{"compound": "InGa3P2Sb2", "space_group": "P-4m2", "method": "PET-MAD-S 1.6 (machine-learned potential)", "lowest optical phonon at the zone centre (negative if imaginary) [cm⁻¹]": 57.47}
{"compound": "Cu2ZrP2", "space_group": "P-3m1", "method": "r2SCAN", "volume [Å³/atom]": 15.4}
{"compound": "Sc3Se2O2", "space_group": "C2/m", "method": "r2SCAN", "remark": "without LO-TO splitting", "highest zone-center phonon [cm-1]": 410}
{"compound": "Ti3Ni2Ag3", "space_group": "P-62m", "method": "optPBE-vdW", "formation energy [eV/atom]": -0.16}
{"compound": "BaNiIn", "space_group": "P-6m2", "method": "PBEsol", "lowest optical phonon at the zone centre (negative if imaginary) [cm⁻¹]": 67.74}
{"compound": "γ-H4NBr", "method": "SCAN+rVV10", "volume [Å³/atom]": 10.6, "lab value": "volume 11.70 Å³/atom (diffraction)"}
{"compound": "LiZrRhGe", "space_group": "F-43m", "method": "WC", "volume [Å³/atom]": 14.9}
{"compound": "CrTe2", "space_group": "Pa-3", "method": "HSE06", "density of states within about 0.4 eV of the Fermi level [states/eV per atom]": 0.346, "spin polarisation near the Fermi level [%]": 78.45, "largest spin moment on one atom [μB]": 4.022}
{"compound": "SnTiGe2Te2", "space_group": "P4mm", "system": "uniaxial strain ∥ [001]: +1.2%", "method": "rev-vdW-DF2", "density of states within about 0.2 eV of the Fermi level [states/eV per atom]": 0.468, "energy relative to the unstrained cell [meV/atom]": 0.706, "uniaxial stress, positive in tension [GPa]": 0.787}
{"compound": "InY2AlN4", "space_group": "I-4", "method": "PBEsol", "electron effective mass [m_e]": 0.36}
{"compound": "InB3P3As", "space_group": "P3m1", "method": "PBEsol", "lowest optical phonon at the zone centre (negative if imaginary) [cm⁻¹]": 32.30}
{"compound": "BaRhAg2", "space_group": "R-3m", "method": "r2SCAN", "density of states within about 0.2 eV of the Fermi level [states/eV per atom]": 0.482, "mean Fermi velocity [10⁵ m/s]": 5.292, "Drude plasma energy (mean over directions) [eV]": 3.961, "Drude plasma energy (in the basal plane) [eV]": 4.523, "Drude plasma energy (along c) [eV]": 2.479, "resistivity times mean free path, ρλ (mean over directions) [10⁻¹⁶ Ω m²]": 18.25}
{"compound": "PdAuCuZn", "space_group": "Pmmm", "method": "rev-vdW-DF2", "formation energy [eV/atom]": -0.30}
{"compound": "HfTi3CN3", "space_group": "Pm-3m", "system": "lattice fixed to that of HfZr3CN3", "method": "LDA (VWN)", "density of states within about 0.2 eV of the Fermi level [states/eV per atom]": 0.441}
{"compound": "cuprite dicopper oxide", "method": "optB88-vdW", "calculated smallest direct gap [eV]": 0.508, "lab value": "band gap 2.2 eV (0 K)"}
{"compound": "ruthenium tribromide (RuBr3)", "space_group": "C2/m", "method": "r2SCAN+rVV10", "largest spin moment on one atom [μB]": 0.791, "lab value": "RuBr3 (BiI3-type honeycomb, R-3): ordered moment 0.74 μB (for Ru, 3 K, neutron powder diffraction)"}